How well do first-principles methods describe HgO (P3121)?

Lattice constant a. Experiment gives 3.577 Å (diffraction). Calculations give 3.776 Å with GGA-PBE.

Lattice constant c. In the lab it is 8.681 Å (diffraction). Calculations give 8.985 Å with GGA-PBE.

Formation energy. In the lab it is -90.5 kJ/mol, or -0.469 eV/atom (formation enthalpy, yellow, hexagonal), -89.54 kJ/mol, or -0.464 eV/atom (formation enthalpy, red hexagonal), -90.33 kJ/mol, or -0.4681 eV/atom (formation enthalpy, red, hexagonal, 298 K) and -90.18 kJ/mol, or -0.4673 eV/atom (formation enthalpy, trigonal, 298.15 K). Calculations give -0.281 eV/atom with HSE.

Density. Measurements give 11.14 g/cm³ (trigonal) and 11000 kg/m³, or 11 g/cm³ (trigonal, P3(1,2)21). Calculations give 9.91 g/cm³ with HSE and 9.723 g/cm³ with GGA-PBE.